DFT results

HgZnO2 (Cmmm), +3.6% uniaxial strain along [100], other dimensions held; DFT (LDA); energy relative to the unstrained cell: 6.680 meV/atom; uniaxial stress, positive in tension: 4.337 GPa
TiPtSe2Te2 (P-3m1, no. 164), P = 4 GPa; DFT (LDA); density of states within about 0.2 eV of the Fermi level: 0.647 states/eV per atom; largest spin moment on one atom: 0.000 μB
Cd10SSe9 (Cm), +4.5% shear strain between [010] and [100]; DFT-PBEsol; mean distance to the nearest neighbour: 2.606 Å; shortest distance from S to its first shell of neighbours: 2.532 Å; longest distance from S to its first shell of neighbours: 2.568 Å
MnFePtCo5 (Pmmm, no. 47); DFT-PBEsol (remark: doubtful: it includes the strain energy of another functional's geometry); formation energy: 0.03 eV/atom
ordered Si0.5Ge0.25Sn0.25 (P3m1, no. 156); DFT (LDA); density of states within about 0.2 eV of the Fermi level: 0.119 states/eV per atom
Na3OI (Pm-3m, no. 221), (001) in-plane biaxial strain of +1.2%; WC; calculated smallest direct gap: 1.889 eV
NbO (Pm-3m), +1% biaxial strain in the (001) plane; DFT (r2SCAN); volume: 12.7 Å³/atom [observed: unstrained NbO (Pm-3m): volume 12.44 Å³/atom (diffraction)]
NiAs-type CoAs; DFT-PBEsol; density: 8.375 g/cm³; mean distance to the nearest neighbour: 2.379 Å; lattice constant a: 3.519 Å; lattice constant c: 4.948 Å; mean distance from the Co site to its 8 nearest neighbours: 2.403 Å [observed: CoAs (Pnma): density 8.22 g/cm³ (300 K)]